Calculated properties

formula	space group	case	functional	remark	computed direct gap E_g,dir [eV]	measured
rubidium hexachloroplumbate	Fm3̄m, no. 225	-	HSE06@PBE	-	2.366	-
MgSiAs₂O₈	Amm2, no. 38	+1% strain applied along the [010] axis	HSE06@PBE	-	4.216	-
Ga₂AlAs₃	P3m1, no. 156	lattice parameters set to Ga₂AlP₃ values	GW (G0W0@PBEsol)	-	2.383	-
Zn₅HgS₆	P3m1, no. 156	lattice parameters set to Cd₅HgS₆ values	HSE06@PBE	-	1.486	-
Ge4SSeTe2	Pm	-	HSE06@PBE	-	1.037	-
TiSiN₂O	Cc, no. 9	+2.4% (001) biaxial strain, out-of-plane dimension fixed	LDA	-	2.307	-
Pb2TiSnO6	P4/mmm	-	mBJ	-	3.032	-
SiC	P3m1	+1.12% shear strain between [0001] and [1-100]	HSE06@PBE	-	3.879	unstrained SiC (3C, F-43m): smallest direct gap 6.0 eV (298 K)
MgZn₂S₃	Pmm2, no. 25	-	HSE06@PBE	-	3.430	-
B₂PN	P4̄m2, no. 115	lattice parameters set to B₂AsN values	PBE	-	0.698	-
HfSi₃O₈	P4̄m2, no. 115	at 12 gigapascals	PBE0@PBE	-	6.773	-
La₂YLuO₆	Pm, no. 6	-	PBE0@PBE	-	6.802	-
ScYAl2O6	P4/mmm	-	PBEsol	-	2.514	-
Li₂SbNbO₆	R3̄, no. 148	+2% uniaxial deformation along [112̄0], cell otherwise fixed	r2SCAN	-	3.723	-
FeCo2NiB4	Pm	-2% biaxial strain in the (010) plane	MS2	doubtful: the gap is so narrow that the bands may be crossed or inverted	0.455	-
cubic perovskite barium titanium oxide	-	-	HSE03	-	3.089	band gap 3.41 eV (thermal gap from high-temperature equilibrium conductivity (above 600 C), conductivity minimum vs PO2)
HfZrGe₂O₈	I4̄, no. 82	-1% isotropic strain within the (001) plane	AM05	-	4.064	-
Li₂NbBiO₆	R3̄, no. 148	+3% strain applied along the [0001] axis	PBE0@PBE	-	3.663	-
titania	Pca2₁, no. 29	lattice parameters set to HfO₂ values	LAK	-	2.380	unstrained TiO2 (anatase, I41/amd): smallest direct gap 3.98 eV (experiment quoted from earlier work)
LuScTa₂O₈	C2, no. 5	-	PBE0	-	6.364	-
AlBN₂	P3̄m1, no. 164	-	r2SCAN+rVV10	-	2.511	-
InGaN2	P3m1	-	GW (G0W0@PBE)	-	0.921	In0.5Ga0.5N (alloy, wurtzite, P63mc): band gap 1.75 eV (film, 295 K, optical absorption)
Zn2SSe	P3m1	+2.25% biaxial strain in the (0001) plane, other dimensions held	PBEsol	-	1.366	-
CdZnS2	P3m1	-2% biaxial strain in the (11-20) plane	HSE06@PBE	-	2.464	-